DFT results

According to HSE06 hybrid DFT, SnSe [P2<sub>1</sub>/m, monoclinic] has a theoretical smallest direct gap of 1.07 eV, a theoretical energy gap including spin-orbit interaction of 0.56 eV and a theoretical direct band gap with SOC of 1.01 eV. Experiment gives SnSe (orthorhombic (GeS-type, Pnma)) a smallest direct gap of 1.07 eV (single crystal, 20 K, photoreflectance). Experiment gives SnSe (orthorhombic, Pnma) a band gap of 0.9 eV.